DFT results

DFT (r2SCAN) predicts that the (100) SnPb4Se5 surface (space group I4/mmm, #139) (8.8 Å film) has a calculated band-gap energy of 1.10 eV.
HSEsol predicts that TiHf3La4O14 (space group R-3m, #166) has a calculated band-gap energy of 4.96 eV.
DFT (LDA) predicts that chalcopyrite AlAgSe2 (space group I-42d, #122) has a calculated band-gap energy of 1.05 eV. In the lab, it shows a band gap of 2.7 eV (powder, diffuse reflectance).
DFT (r2SCAN) predicts that a sheet of AlBP2 has a calculated band-gap energy of 1.91 eV.
PBE+D3(BJ) gives BiNaS2 (space group R-3m, #166) a calculated band-gap energy of 1.50 eV. Experimentally, BiNaS2 (alloy, Fm-3m) has a band gap of 1.4 eV (nanostructure, optical absorption).
r2SCAN+rVV10 predicts that a sheet of Sb3In2GaSe6Te3 has a calculated band-gap energy of 0.61 eV.
PBE0@PBE gives thortveitite-type In2Si2O7 a calculated band-gap energy of 5.47 eV.
PBE0@PBE predicts that AlGa2InP2As2 (space group Pm, #6) has a calculated band-gap energy of 2.01 eV.
DFT-PBE predicts that rock-salt SrSe has a calculated band-gap energy of 2.16 eV. When it is measured, the band gap is 3.81 eV (NaCl structure, 2 K, indirect, X-Gamma).
DFT (LDA) predicts that MoWRe2Te8 (space group Pm, #6) has a calculated band-gap energy of 0.00 eV.
DFT-PBEsol predicts that the (0001) Co3Ta surface (space group R-3m, #166) (10.3 Å film) has a calculated band-gap energy of 0.00 eV.
HSE06@PBE gives the (010) Ag2Se surface (space group Cmcm, #63) (15.5 Å film) a calculated band-gap energy of 1.62 eV. When bulk Ag2Se (P212121) is measured, the band gap is 0.15 eV.
HSE06@PBE predicts that Ge2N2O (space group Cmc2_1, #36) has a calculated band-gap energy of 3.97 eV.
HSE06@PBE gives InGa2Al3As4P2 (space group P1) a calculated band-gap energy of 1.94 eV.
PW91 gives the (001) rock-salt HfN surface (space group Fm-3m, #225) (11.2 Å film) a calculated band-gap energy of 0.00 eV. When bulk HfN (Fm-3m) is measured, the band gap is 0 eV (a metal, no gap).
DFT-PBE gives the (11-20) surface of YScAlN3 (space group P3m1) (4.7 Å film) a calculated band-gap energy of 0.63 eV.
PBE+rVV10L+U predicts that the (10-10) ε-TiO surface (11.4 Å film) has a calculated band-gap energy of 0.00 eV.
HSE06@PBE gives a nanosheet of Ge4Se3Te (space group Cmc2_1, #36) (2 layers) a calculated band-gap energy of 0.97 eV.
PBE0@PBE gives a nanosheet of WMoTe4 (space group C2/m, #12) (1 layer) a calculated band-gap energy of 2.16 eV.
DFT (r2SCAN) predicts that the (001) surface plane of clausthalite (PbSe) (9.4 Å film) has a calculated band-gap energy of 1.08 eV. In the lab, bulk PbSe (halite, Fm-3m) shows a band gap of 0.26 eV (298 K).
revTPSS gives a nanosheet of Sn3ZrSe8 (space group P-3m1, #164) (1 layer) a calculated band-gap energy of 0.33 eV.
PW91 predicts that the (001) B1 InN surface (7.1 Å film) has a calculated band-gap energy of 0.00 eV. Measurements on bulk InN (P63mc) find a band gap of 0.7 eV (photoluminescence).
HSE06@PBE gives the (010) SiO2 surface (space group Cc, #9) (4.4 Å film) a calculated band-gap energy of 7.27 eV. Experimentally, bulk SiO2 (phase not stated) has a band gap of 9.0 eV (300 K).
DFT-PBE gives the (11-20) surface of Ga2NP (space group R3m) (3.6 Å film) a calculated band-gap energy of 2.25 eV.
DFT-PBEsol gives the (010) surface of TlBiCl4 (space group Cmmm) (15.2 Å film) a calculated band-gap energy of 1.65 eV.
DFT-PBEsol gives Zn4Se3O (space group P-43m, #215) a calculated band-gap energy of 0.25 eV.
DFT (LDA) predicts that Al4TeSeS2 (space group Pm, #6) has a calculated band-gap energy of 1.51 eV.
HSE06@PBE predicts that β-Ga2O3 (space group C2/m) has a calculated band-gap energy of 4.31 eV. As measured, it has a band gap of 4.85 eV (300 K).
DFT-PBEsol predicts that PtFeSi4 (space group R-3m, #166) has a calculated band-gap energy of 0.00 eV.
PBE0@PBE gives the (100) surface of GeSiO4 (space group Cmmm) (12.3 Å film) a calculated band-gap energy of 5.70 eV.
PBE0@PBE gives a nanosheet of Pb3CdO4 (space group P4mm, #99) (2 layers) a calculated band-gap energy of 3.21 eV.
DFT (LDA) gives the (110) B2 AgSc surface (14.4 Å film) a calculated band-gap energy of 0.00 eV.